When IrTe<sub>2</sub>I (space group Pca2<sub>1</sub>) is calculated with HSE06 hybrid DFT, the calculated smallest direct gap is 1.47 eV. When BaWO3(TeO3) (space group R3) is calculated with PBE0, the calculated smallest direct gap is 5.30 eV, the ρ<sub>calc</sub> is 6.02 g/cm^3 and the ΔE vs. competing phases is 175 meV atom⁻¹. We ran HSEsol on AgBr<sub>2</sub> (space group R-3m) and found that its calculated smallest direct gap is 2.08 eV, its ρ<sub>calc</sub> is 4.19 g/cm^3 and its ΔE vs. competing phases is 43 meV atom⁻¹. We ran HSE06 hybrid DFT on Sr<sub>2</sub>GaPaO<sub>6</sub> (space group P2<sub>1</sub>/c) and found that its calculated smallest direct gap is 5.20 eV. When K<sub>5</sub>InTe<sub>4</sub> (space group I-4) is calculated with r2SCAN+rVV10, the calculated smallest direct gap is 1.95 eV. When Ba2HfZrO6 (space group Fm-3m) is calculated with GGA-PBE, the calculated smallest direct gap is 3.38 eV. We ran HSE06 hybrid DFT on Sr<sub>3</sub>Sb<sub>2</sub>Te<sub>2</sub>S<sub>4</sub> (space group R-3m) and found that its calculated smallest direct gap is 1.27 eV. When RhNbO<sub>4</sub> (space group C2/m) is calculated with HSE06 hybrid DFT, the calculated smallest direct gap is 2.28 eV. When RbPbSb (space group P6<sub>3</sub>mc) is calculated with HSEsol, the calculated smallest direct gap is 0.80 eV, the ρ<sub>calc</sub> is 5.85 g/cm^3 and the ΔE vs. competing phases is -19 meV atom⁻¹. When Ruddlesden-Popper Sr<sub>2</sub>ZrO<sub>4</sub> is calculated with HSE06 hybrid DFT, the calculated smallest direct gap is 4.95 eV. We ran HSE06 hybrid DFT on CuBS<sub>2</sub> (space group P3m1) and found that its calculated smallest direct gap is 1.33 eV. In the lab, CuBS2 (I-42d) shows an optical gap of 3.61 eV (at an unstated temperature, by diffuse reflectance, on a powder). When MnV<sub>5</sub>O<sub>6</sub> (space group P-3m1) is calculated with r2SCAN+U, the calculated smallest direct gap is 2.17 eV. When linnaeite (Co<sub>3</sub>S<sub>4</sub>) is calculated with r2SCAN meta-GGA, the calculated smallest direct gap is 0.62 eV. We ran HSE06 hybrid DFT on CsLiCl<sub>2</sub> (space group C2/c) and found that its calculated smallest direct gap is 6.67 eV. We ran r2SCAN+rVV10 on NaMn2Mo2O10H3 (space group C2/m) and found that its calculated smallest direct gap is 1.97 eV. When KZnP (space group P6<sub>3</sub>/mmc) is calculated with HSE06 hybrid DFT, the calculated smallest direct gap is 1.76 eV. We ran GGA-PBE on CaGe2F6 (space group Fdd2) and found that its calculated smallest direct gap is 5.09 eV. When TiI2F2 (space group Immm) is calculated with HSE06 hybrid DFT, the calculated smallest direct gap is 1.43 eV. When Ba<sub>2</sub>AgO<sub>2</sub>Cl (space group P6<sub>3</sub>/mmc) is calculated with HSE06 hybrid DFT, the calculated smallest direct gap is 4.10 eV. When Li3B2O4F (space group P21) is calculated with HSE06 hybrid DFT, the calculated smallest direct gap is 7.48 eV. When Tl<sub>2</sub>ZnSnTe<sub>4</sub> (space group I-42m) is calculated with HSE06 hybrid DFT, the calculated smallest direct gap is 0.85 eV. We ran HSE06 hybrid DFT on PbLuO<sub>2</sub>Cl (space group P2<sub>1</sub>/m) and found that its calculated smallest direct gap is 4.32 eV. When PbHfO<sub>3</sub> (space group R3c) is calculated with HSE06 hybrid DFT, the calculated smallest direct gap is 4.02 eV. Experimentally, PbHfO3 (perovskite, Pbam) has a band gap of 3.4 eV (optical measurement). When PbSiO3 (space group P212121) is calculated with HSE06 hybrid DFT, the calculated smallest direct gap is 4.80 eV.